First-principles data

1. SrMgF4 in I41/a: HISS calculated band-gap energy 10.25 eV
2. Ga2FeO4 in P-3m1: PBEsol+DMFT calculated band-gap energy 0.00 eV
3. BAl3Sb4 in R3m, external pressure of 0.5 GPa: PBEsol calculated band-gap energy 0.00 eV
4. BeMgGe2As4 in I-4, in the MgBeSi2As4 lattice: LDA calculated band-gap energy 0.57 eV
5. PbBaF6 in R-3m: AM05 calculated band-gap energy 3.13 eV
6. GaSr3PO3 in P63/mmc: r2SCANh calculated band-gap energy 1.65 eV
7. VSi2 in Cmcm, in the TiSi2 lattice: r2SCAN-L calculated band-gap energy 0.00 eV [expt.: unstrained VSi2 (P6222): band gap = 0 eV (a metal, no gap)]
8. PbCaF4 in I41/amd: r2SCANh calculated band-gap energy 5.93 eV
9. ordered RbBeBr2.5Cl0.5 in Cm: AM05 calculated band-gap energy 4.44 eV
10. VWSiGe in Pmm2, in the WTiSiGe lattice: v2-sregTM calculated band-gap energy 0.00 eV
11. Y2SeH4 in R-3m, in the Y2SH4 lattice: HSE06 calculated band-gap energy 1.97 eV
12. Cu2GeS3 in Imm2: HSEsol (remark: doubtful) calculated band-gap energy 0.76 eV [expt.: Cu2GeS3 (Cc): band gap = 1.59 eV (exciton photoluminescence)]
13. KRhSe2 in R-3m: RS-DDH calculated band-gap energy 1.53 eV
14. 1T-PtS2 in P-3m1, at 3 GPa: HSE06+D3(BJ) (remark: doubtful: the gap is so narrow that the bands may be crossed or inverted) calculated band-gap energy 0.11 eV [expt.: PtS2 (P-3m1) at ambient pressure: band gap = 0.7 eV (powder, quoted from Hulliger)]
15. VCu2Te2S2 in Cmm2: HSE06+D3(BJ) calculated band-gap energy 0.00 eV
16. WNbTa2C3 in R3m: HSE06 calculated band-gap energy 0.00 eV